With DFT (r2SCAN), we obtain for Nb<sub>2</sub>ZrZnO<sub>8</sub> (space group P2, #3) a net magnetic moment μ of 0.00 μ_B/atom.
With r2SCAN+rVV10, we obtain for MgCl<sub>6</sub> (space group P-1, #2) a formation energy of -1.02 eV per atom.
In the lab, CoFe2Si (F-43m) shows a saturation moment per atom of 1.3 μB (polycrystal, 1.8 K, SQUID magnetometry). Calculations on inverse Heusler CoFe<sub>2</sub>Si (space group F-43m, #216) with DFT (r2SCAN) yield a net magnetic moment μ of 1.31 μ_B/atom.
Experimentally, Y2SiO5 (C2/c) has a formation enthalpy of -3.716 eV/atom (high-temperature drop solution calorimetry). Calculations on X2-yttrium orthosilicate (space group C2/c, #15) with DFT (r2SCAN) yield a formation energy of -3.66 eV per atom.
Calculations on Bi<sub>2</sub>SbSe<sub>3</sub> (space group P-3m1, #164) with DFT (r2SCAN) yield a K<sub>0</sub> of 24 GPa.
With DFT (r2SCAN), we obtain for β′-ZnAg (space group Pm-3m, #221) a G of 26 GPa and an elastic modulus (E) of 73 GPa.
With RPBE, we obtain for the (211) surface of YMgRhIn3 (space group Pmma) a ΔE_O (RPBE) of -1.25 eV.
Calculations on the (112) surface of NbTiAs (space group Pnma, #62) with DFT (r2SCAN) yield a work function Φ of 4.06 eV.
Calculations on SmZn3P3 (space group P63/mmc) with DD-r2SCANH (remark: 4f levels left out) yield an E<sub>g</sub>^dir − E<sub>g</sub> (DD-r2SCANH) of 1.15 eV.
In the lab, FeTiO3 (ilmenite, R-3) shows a formation enthalpy of -1233.3 kJ/mol (298 K). With hybrid DFT (HSE06), we obtain for LiNbO3-type iron(II) titanate a formation energy of -2.55 eV per atom.
Calculations on the (100) surface of TiGeO4 (space group Cmmm) with r2SCAN+rVV10 yield an ionization energy of 7.84 eV.
In experiments on Ag2BaGeS4 (I-42m), the density is 4.898 g/cm³ (tetragonal, calculated from X-ray cell). With r2SCAN+rVV10, we obtain for Ag<sub>2</sub>BaGeS<sub>4</sub> (space group I-42m, #121) a calculated density of 4.95 g/cm^3, a formation energy ΔE<sub>cp</sub> relative to the most competing phases of -31 meV atom⁻¹ and an atomization energy per atom of 4.04 eV per atom.